Computed values

Al6 Ga3 Zn2 (space group R-3m, rhombohedral), neutral Ga-on-Zn antisite defect (Ga_Zn), 44 atoms per supercell by TASK → N(E) within ~0.4 eV of EF 0.302 states/eV per atom
Ge2 Rh2 U1 (space group P4/nmm, tetragonal), (100)-oriented surface, 4.1 Å thick layer by HSE06 (remark: not the ground state) → N(E) within ~0.2 eV of EF 0.250 states/eV per atom, spin polarization near the Fermi level 4.05 %, highest spin magnetic moment among all atomic sites 1.940 μB
TiTaMo2 (space group P4mm), neutral H interstitial, 32-atom cell by PBEsol → N(E) within ~0.4 eV of EF 0.935 states/eV per atom
6H-carborundum (space group P6_3mc, hexagonal), Mo replacing Si (Mo_Si) (site 3 of 3), on 1 of 24 sublattice sites by optB88-vdW (remark: doubtful: it includes the strain energy of another functional's geometry) → energy of substitution 4.0 eV
Fe1 Pd6 Zn5 (space group C2/m, monoclinic), neutral missing Zn atom (v_Zn) (next to 8 Pd and 4 Zn), 24-atom cell, μi = μi(pure element) by PBEsol → defect formation energy 1.8 eV
Al1 Mn6 Sn5 Zr1 (space group P-6m2, hexagonal), In replacing Sn (In_Sn) (site 3 of 4), on 1 of 15 sublattice sites by PBEsol+DMFT → largest lasting magnetic moment of any d shell in the paramagnetic regime 2.257 μB, max. instantaneous d moment 2.824 μB
coesite (silicon(IV) oxide), H replacing O (H_O) (site 2 of 5), on 1 of 16 sublattice sites by HSE06 → calculated max. energy gap near EF 3.980 eV, calculated electronic gap between occupied and empty levels 2.034 eV, total magnetization of the cell 1 μB, highest spin magnetic moment among all atomic sites 0.103 μB [lab value: undoped SiO2 (P3221): optical gap 9.65 eV (low-loss EELS onset)]
La3Ta2N6 (space group I4/mmm), (101) surface, 11.9 Å film by optB88-vdW → N(E) within ~0.2 eV of EF 0.170 states/eV per atom
orthorhombic MnCoSi by PBEsol → volume per atom 11 Å³ per atom [lab value: volume 12.27 Å³/atom (diffraction)]
LiBC4N4 (space group P-43m), Ga substituting for B, 1 in 4 by SevenNet-0+D3(BJ) (machine-learned potential) → energy of substitution 2.1 eV
PbS (space group P63/mmc) by PBEsol → K0 58 GPa [lab value: PbS (galena, Fm-3m): bulk modulus 58.6 GPa (298 K, adiabatic, from single-crystal constants)]
As1 Cu1 Pd2 (space group Fm-3m, cubic), Li replacing Cu (Li_Cu), on 1 of 8 sublattice sites by rVV10 → N(E) within ~0.4 eV of EF 0.455 states/eV per atom
K1 P1 Pb1 (space group P6_3mc, hexagonal), (11-20)-oriented surface, 8.3 Å thick layer by PBEsol → E_surf 0.5 J m-2
skutterudite ThPt4Ge12, Au replacing Pt (Au_Pt), on 1 of 8 sublattice sites by optB88-vdW (remark: doubtful: it includes the strain energy of another functional's geometry) → energy of substitution 1.0 eV
Cu1 In1 Se4 Sn1 (space group Imma, orthorhombic) by mBEEF → calculated band gap 0.2 eV [lab value: Cu1 In1 Se4 Sn1 (tetragonal): band gap 0.71 eV]
Co1 Mg8 (space group P-62m, hexagonal) by PET-OMat-S (machine-learned potential) → formation enthalpy 0.1 eV per atom